We ran r2SCAN on LiAg<sub>2</sub>Sb (space group Cmcm, no. 63) and found that its modulus of elasticity in shear is 26 GPa and its elastic modulus is 68 GPa.

When Ca<sub>2</sub>MgTe<sub>3</sub> (space group P-3m1, no. 164) is calculated with r2SCAN+rVV10, the modulus of elasticity in shear is 27 GPa and the elastic modulus is 68 GPa.

We ran r2SCAN on L10 PdZn (space group P4/mmm, no. 123) and found that its modulus of elasticity in shear is 61 GPa and its elastic modulus is 162 GPa.

We ran r2SCAN+rVV10 on Cu5Sc3Se7 (space group P3) and found that its modulus of elasticity in shear is 33 GPa and its elastic modulus is 88 GPa.

When CaZn<sub>2</sub>As<sub>2</sub> (space group P-3m1, no. 164) is calculated with r2SCAN, the modulus of elasticity in shear is 41 GPa and the elastic modulus is 102 GPa.

We ran r2SCAN on Cd<sub>3</sub>Sb<sub>2</sub>O<sub>8</sub> (space group C2/m, no. 12) and found that its modulus of elasticity in shear is 39 GPa and its elastic modulus is 106 GPa.

When Cs<sub>2</sub>Tl<sub>2</sub>NiSn<sub>2</sub>Te<sub>9</sub> (space group Fmmm, no. 69) is calculated with r2SCAN+rVV10, the modulus of elasticity in shear is 12 GPa and the elastic modulus is 31 GPa.

When TaOBr<sub>3</sub> (tantalum oxytribromide) (space group I4/mmm, no. 139) is calculated with r2SCAN, the modulus of elasticity in shear is 4 GPa and the elastic modulus is 11 GPa.

We ran r2SCAN+rVV10 on Ag3Au3Ge10P12 (space group C2) and found that its modulus of elasticity in shear is 43 GPa and its elastic modulus is 111 GPa.

We ran r2SCAN on B<sub>4</sub>As<sub>3</sub>P (space group Pmn2<sub>1</sub>, no. 31) and found that its modulus of elasticity in shear is 147 GPa and its elastic modulus is 332 GPa.

When Ti<sub>6</sub>O<sub>11</sub> (space group P1, no. 1) is calculated with r2SCAN+U, the modulus of elasticity in shear is 91 GPa and the elastic modulus is 236 GPa.

When MgRu<sub>2</sub>Ir<sub>3</sub> (space group P4/mmm, no. 123) is calculated with r2SCAN, the modulus of elasticity in shear is 159 GPa and the elastic modulus is 396 GPa.

We ran r2SCAN on WRuB<sub>6</sub> (space group Imm2, no. 44) and found that its modulus of elasticity in shear is 229 GPa and its elastic modulus is 550 GPa.

We ran r2SCAN+rVV10 on LiMg<sub>4</sub>Cu<sub>4</sub>Ge<sub>4</sub> (space group Pmm2, no. 25) and found that its modulus of elasticity in shear is 42 GPa and its elastic modulus is 107 GPa.

We ran r2SCAN on Zr<sub>2</sub>MnNiPt<sub>2</sub>Sb<sub>3</sub> (space group Imm2, no. 44) and found that its modulus of elasticity in shear is 50 GPa and its elastic modulus is 134 GPa.

We ran r2SCAN+rVV10 on HfZrSe<sub>2</sub>S<sub>4</sub> (space group Pm, no. 6) and found that its modulus of elasticity in shear is 25 GPa and its elastic modulus is 63 GPa.

We ran r2SCAN on Li<sub>2</sub>Cu<sub>3</sub>Al (space group P6<sub>3</sub>/mmc, no. 194) and found that its modulus of elasticity in shear is 32 GPa and its elastic modulus is 84 GPa.

We ran r2SCAN on Mg<sub>3</sub>Bi<sub>2</sub> (magnesium bismuthide) (space group P4<sub>2</sub>/nmc, no. 137) and found that its modulus of elasticity in shear is 18 GPa and its elastic modulus is 45 GPa. Experimentally, Mg3Bi2 (P-3m1) has a shear modulus of 13.4 GPa (resonant ultrasound spectroscopy) and a Young's modulus of 36 GPa (by resonant ultrasound spectroscopy).

When Mn<sub>3</sub>FeRh<sub>6</sub> (space group Cm, no. 8) is calculated with r2SCAN, the modulus of elasticity in shear is 79 GPa and the elastic modulus is 207 GPa.

When Nb<sub>2</sub>BC (space group Cmcm, no. 63) is calculated with r2SCAN, the modulus of elasticity in shear is 171 GPa and the elastic modulus is 424 GPa.

We ran r2SCAN+U on Ni<sub>7</sub>GeO<sub>12</sub> (space group P1, no. 1) and found that its modulus of elasticity in shear is 108 GPa and its elastic modulus is 277 GPa.

We ran r2SCAN on Cd2Sn2GeTe3Se2 (space group R3m) and found that its modulus of elasticity in shear is 17 GPa and its elastic modulus is 45 GPa.

When PdCrF6 (space group P-1) is calculated with r2SCAN+U, the modulus of elasticity in shear is 33 GPa and the elastic modulus is 81 GPa.

When MgSiAs<sub>2</sub> (magnesium silicon arsenide) (space group P4<sub>1</sub>2<sub>1</sub>2, no. 92) is calculated with r2SCAN, the modulus of elasticity in shear is 22 GPa and the elastic modulus is 58 GPa.